Simulation summary

Au9Zn2 (space group C2/m) by r²SCAN -> V/N 16.9 Å³ per atom
Au2Ag2Sn (space group C2/c) by PBEsol -> V/N 18.0 Å³ per atom
CuGe2As3 (space group Cc), at 1 gigapascals by PBEsol -> V/N 21.7 Å³ per atom
Mo3PtS7Te (space group Pm), +1.2% uniaxial strain along [100] by GFN1-xTB (tight binding) (remark: doubtful: it relaxed to a cell whose proportions differ from the given one's by over 8%) -> V/N 18.9 Å³ per atom
LuMn2Sn2 (space group I4/mmm) by r²SCAN (remark: not the ground state; doubtful) -> V/N 22.0 Å³ per atom
CO2 (space group P42/mnm) by r2SCAN+D3(BJ) (remark: doubtful: two programs disagree under rVV10) -> V/N 14.0 Å³ per atom [experiment: CO2 (Pa-3): volume 14.82 Å³/atom (150 K, diffraction)]
Li2WF6 (space group P312) by PBEsol -> V/N 11.1 Å³ per atom
Hf10Al6N (space group P-31m) by PET-OMat-S (machine-learned potential) -> V/N 18.9 Å³ per atom
MnVSe3 (space group P21/m) by r2SCAN+rVV10 -> V/N 20.3 Å³ per atom
MgZnO2 (space group P3m1), under uniaxial strain of +3% in the [11-20] direction by r²SCAN -> V/N 11.9 Å³ per atom
Ru9Al (space group P-6m2), (11-20)-plane biaxial strain: -0.5% by PBEsol -> V/N 13.3 Å³ per atom
Mn (space group P63/mmc), at 10 GPa by PBEsol -> V/N 10.1 Å³ per atom [experiment: Mn (I-43m) at ambient pressure: volume 12.21 Å³/atom (298 K, diffraction)]